Computed values

rhombohedral Fe₅Co₂Ni (R3m), biaxially strained by +2.4% in the (0001) plane | r2SCAN | lattice constant a 4.110 Å | lattice constant c 19.48 Å | density 7.969 g/cm³ | mean distance to the nearest neighbour 2.412 Å | shortest distance from Ni to its first shell of neighbours 2.434 Å | longest distance from Ni to its first shell of neighbours 2.513 Å
Zr2TiVS8 (P-3m1), at 4 GPa | LDA (VWN)+U | largest spin moment on one atom 1.200 μB
trigonal CrVMoN₃ (P3m1), constrained to the CrVZrN₃ lattice | LDA (remark: doubtful) | calculated band gap 0.0 eV
monoclinic In₃Co₃V₂O₁₄ (Cm) | r2SCAN | magnetic moment 0.2 μB/atom
InB2Sb3 (Imm2) | PET-OMat-S (machine-learned potential) | volume 23 Å³/atom
Nb2CoAl4 (Cm) | LDA | magnetic moment 0.0 μB/atom
tetragonal Np₂Rh₂Sn (P4/mbm), [001] axis strained uniaxially by +3% | PBEsol | volume 20 Å³/atom
Ag2Mo2O7 (P-1), +1% biaxial strain in the (100) plane | r2SCAN (remark: doubtful) | hole mass (harmonic mean over directions) 2.025 m_e
cubic BiAuF₆ (Fm3̄m) | TM | density of states within about 0.2 eV of the Fermi level 0.454 states/eV per atom
CoNi3Ge2 (P3m1) | PET-OMat-S (machine-learned potential) | lowest optical phonon at the zone centre (negative if imaginary) 56.92 cm⁻¹
RbReO4 (I41/a), +3% biaxial strain in the (100) plane, other dimensions held | r2SCAN (remark: without LO-TO splitting) | highest zone-center phonon 995 cm-1
tetragonal LaPtIn₄Ga₂ (P4/mmm) | PET-OMat-S (machine-learned potential) | volume 24 Å³/atom
monoclinic Cu₂HgSiSSe₃ (Cm) | GW (G0W0@PBEsol) | calculated smallest direct gap 0.407 eV
tetragonal ordered GaAs₀.₄Sb₀.₆ (I4̄m2) | HSE06 | formation energy -0.3 eV/atom
tetragonal Ni₂PdAl (P4/mmm) | SevenNet-0 (machine-learned potential) | volume 12 Å³/atom
monoclinic Ag₃Pd₂Sn (C2), at p = 2.5 GPa | r2SCAN | longest distance from Pd to its first shell of neighbours 2.931 Å | change in volume -1.943 %
Zn3STe2 (C222), -2.25% biaxial strain in the (001) plane, other dimensions held | HSEsol | calculated band gap 1.2 eV
MgBe3Ge4P8 (C2), -0.75% biaxial strain in the (001) plane | r2SCAN | volume 18 Å³/atom
NiGe2 (Cmce), -1% biaxial strain in the (010) plane | r2SCAN | lattice constant a 10.73 Å | lattice constant b 5.778 Å | lattice constant c 5.666 Å | density 7.715 g/cm³ | mean distance to the nearest neighbour 2.471 Å | shortest distance from Ge to its first shell of neighbours 2.467 Å [experiment: NiGe2 (Cmce): a = 10.83, b = 5.763, c = 5.762 Å (on the paper's own axes)]
Be3HgS4 (P-43m) | r2SCAN | bulk modulus 86 GPa
monoclinic Mo₄CrW₅Co₂ (C2/m) | r2SCAN | density 13.67 g/cm³ | mean distance to the nearest neighbour 2.604 Å | lattice constant a 8.620 Å | lattice constant b 5.053 Å | lattice constant c 8.699 Å | β of the conventional cell 109.2 °
monoclinic ordered PbS₀.₂₅Se₀.₂₅Te₀.₅ (C2) | HLE16 | electron effective mass 0.36 m_e
triclinic C₇H₆N₄Se (P1̄) | HSE06+D3 | volume 11 Å³/atom
tetragonal Cr₄Ga (I4/m) | PET-OMat-S (machine-learned potential) | volume 12 Å³/atom
orthorhombic NbV₂Sn₆ (C222) | optB88-vdW (remark: doubtful: it includes the strain energy of another functional's geometry) | formation energy 0.1 eV/atom
tetragonal AuCd₂AlTe₄ (I4̄2m) | r2SCAN (remark: without LO-TO splitting) | highest zone-center phonon 296 cm-1
Sr5Ag (P4/mmm), +1% biaxial strain in the (100) plane | r²SCAN+SOC | density of states within about 0.2 eV of the Fermi level 1.100 states/eV per atom
hexagonal Ag₅Si (P6̄2m) | MACE-MPA-0 (machine-learned potential) | formation energy 0.1 eV/atom
ZrNbFe2P2 (Pmn21), +4.5% shear strain between [001] and [010] | r²SCAN+rVV10 | calculated band gap 0.0 eV
BaSr2GaO4F (I4/mcm) | SevenNet-l3i5+D3(BJ) (machine-learned potential) | formation energy -2.9 eV/atom
trigonal Mn₂FeCoNi₂ (P3m1) | PET-OMat-S (machine-learned potential) (remark: without LO-TO splitting) | highest zone-center phonon 264 cm-1
CO₂ phase III | HSE06+D3 (remark: without LO-TO splitting) | highest zone-center phonon 2452 cm-1 [experiment: CO2 (alpha-CO2 (cubic), Pa-3): highest zone-centre phonon = 2344 cm⁻¹ (film, 65 K, infrared transmission spectroscopy)]